First-principles data

Crystal, Symmetry, Case, Theory, Remark, Result, experiment
SrCa3Mg4, P4/mmm, -, OFR2, -, density of states within about 0.4 eV of the Fermi level 0.845 states/eV per atom, -
Pd2GeO6, -, "neutral vacancy on the oxygen sublattice (V_{O}) (next to 3 Pd) in a sheet, calculated in a cell of 27 atoms", GGA-PBEsol, doubtful, electron affinity 6.84 eV, -
CsRb4Br5, Immm, -, r²SCAN, -, computed band gap 4.86 eV, -
A15 triniobium aluminide, "Pm-3n, no. 223", "beryllium atom occupying an aluminum lattice site (Be_{Al}), 1 out of 8", HSE, -, substitution energy 1.24 eV, -
Ru9Ir, "P-6m2, no. 187", -, SCAN+rVV10, "doubtful: the average over energy may be far from the value at the Fermi level itself, and can even change the other way", density of states within about 0.4 eV of the Fermi level 0.767 states/eV per atom, -
infinite-layer CaCuO2, -, "zirconium atom occupying a calcium lattice site (Zr_{Ca}), 1 out of 8", r2SCAN+D3(BJ)+SOC, -, density of states within about 0.4 eV of the Fermi level 0.160 states/eV per atom, -
(110) ordered Zr0.5Ti0.5O2 surface, "I4_1md, no. 109", slab thickness = 9.4 Å, HSE, -, ionization energy 8.49 eV, -
(10-10) potassium bismuth sulfide surface, "P-3m1, no. 164", slab thickness = 14.0 Å, HSE, -, computed band gap 2.24 eV, "bulk KBiS2 (R-3m): band gap 1.55 eV (powder, diffuse reflectance)"
Nb6Mo6Pb2SiGe, "R3, no. 146", -, MACE-MPA-0 (machine-learned potential), -, elastic constant C44 92.07 GPa; highest zone-centre vibration of the computed cell 281.9 cm⁻¹; energy of mixing from Nb3Mo3PbGe and Nb3Mo3PbSi in the R3 structure -4.273 meV/atom; Poisson's ratio (Hill average) 0.322; longitudinal speed of sound in a polycrystal 5.515 km/s; transverse speed of sound in a polycrystal 2.828 km/s, -
L10 NiPt, "P4/mmm, no. 123", "arsenic atom occupying a nickel lattice site (As_{Ni}), 25% As doping", rev-vdW-DF2, -, density of states within about 0.4 eV of the Fermi level 1.209 states/eV per atom; spin polarisation near the Fermi level -27.49 %; net spin moment of the cell 2.291 μB; largest spin moment on one atom 0.587 μB, -
V3Cr2, I4/mmm, -, GGA-PBEsol, -, density of states within about 0.4 eV of the Fermi level 1.172 states/eV per atom, -
Rb2KCoH6, "Fm-3m, no. 225", -, GGA-PBEsol, -, bulk modulus 27 GPa, -